DFT results

Q: What does HSE06 give for HgPbZn8Se6Te4 (C2)?
A: The calculated electronic band gap is 1.2 eV.

Task: estimate the r2SCAN result for scheelite-type SrMoO4 (at 4 GPa).
Answer: volume per atom 14 Å3/atom
As measured, SrMoO4 (I41/a) at ambient pressure has a volume of 14.71 Å³/atom (diffraction).

Task: estimate the rev-vdW-DF2 result for trigonal HfTi3MoSe10 (No. 156).
Answer: formation enthalpy -1.0 eV/atom

Q: What does LDA give for tetragonal Mn2Pt3Al (No. 99) (remark: doubtful: it includes the strain energy of another functional's geometry)?
A: The formation enthalpy is -0.3 eV/atom.

Task: estimate the PET-OMat-S (machine-learned potential) result for orthorhombic Rh4AgCu (No. 38) (on the lattice of Co4AgCu).
Answer: G_VRH 120.2 GPa, VRH-averaged elastic modulus E 329.6 GPa, polycrystalline Poisson's ratio ν (Hill average) 0.371, longitudinal wave speed cL in a polycrystal 6.659 km s⁻¹, isotropic aggregate VS 3.016 km s⁻¹ and Debye temperature from elastic constants 439.7 K

Task: estimate the HSE06 result for orthorhombic Ni2Pt7 (No. 69).
Answer: N(E) within ~0.2 eV of EF 0.477 states/eV per atom, near-EF spin polarization -4.14 % and maximum atom-resolved spin moment 1.412 μB

Task: estimate the PBEsol result for ZrNb3Pt8 (Immm).
Answer: N(E) within ~0.4 eV of EF 0.424 states/eV per atom, G_VRH 75.89 GPa, VRH-averaged elastic modulus E 206.5 GPa, polycrystalline Poisson's ratio ν (Hill average) 0.361, longitudinal wave speed cL in a polycrystal 4.599 km s⁻¹ and isotropic aggregate VS 2.147 km s⁻¹

Task: estimate the r²SCAN+D3(BJ) result for monoclinic SbOI3 (No. 12).
Answer: formation enthalpy -0.6 eV/atom

Q: What does rVV10 give for triclinic C3H5NS2 (No. 2) (at 6 GPa)?
A: The volume per atom is 9 Å3/atom.
As measured, C3H5NS2 (P-1) at ambient pressure has a volume of 11.34 Å³/atom (120 K, diffraction).

Q: What does LDA give for monoclinic TaNbC2 (No. 12) (R-3m order) (remark: doubtful: it includes the strain energy of another functional's geometry)?
A: The energy relative to the Cm ordering is -0.243 meV atom⁻¹.

Q: What does r²SCAN+D3(BJ) give for C2H6Cd (P21/c) (at 6 GPa)?
A: The lowest zone-center optical phonon frequency (negative if imaginary) is 39.85 cm⁻¹.

Q: What does OFR2 give for orthorhombic HfZrW2Si4 (No. 47)?
A: The N(E) within ~0.2 eV of EF is 0.565 states/eV per atom.